DFT results

crystal & space group & case & theory & remark & computed band gap [eV] & experimental value \\
\hline
orthorhombic Ta3N5 & - & (010) biaxial strain, ε = +1.5% & HSE06 & - & 2.0 & - \\
Ba4Cu2AsP & No. 10 & lattice parameters set to Ba4Au2AsP values & r2SCAN & - & 0.8 & - \\
Li-Ti-Rh-Pb compound LiTiRhPb & No. 216 & pressure: 2.5 GPa & PBEsol & - & 1.1 & - \\
Sn3S3Se2Te & No. 156 & - & HSE03 & - & 0.0 & - \\
AgMgBO3 & No. 2 & - & HSE06 & - & 3.0 & - \\
Ti-Mo-Al compound Ti3MoAl2 & No. 123 & lattice parameters set to Ti3MoGa2 values & HSE06 & - & 0.0 & - \\
Y3IrAg2 & P-3m1 & - & LAK & - & 0.0 & - \\
AlB2N2P & No. 119 & - & DD-RSH-CAM & - & 2.3 & - \\
cesium potassium selenide CsK3Se2 & No. 115 & - & B1WC & - & 2.7 & - \\
KZn2BO3Cl2 & R32 & - & HSE06 & - & 5.5 & optical gap = 6.39 eV (UV absorption) \\
Cd4SSe2Te & No. 121 & lattice parameters set to Hg4SSe2Te values & HSE06 & - & 1.5 & - \\
CuInAl3GaO8 & No. 160 & - & BEEF-vdW & doubtful: the gap is so narrow that the bands may be crossed or inverted & 0.0 & - \\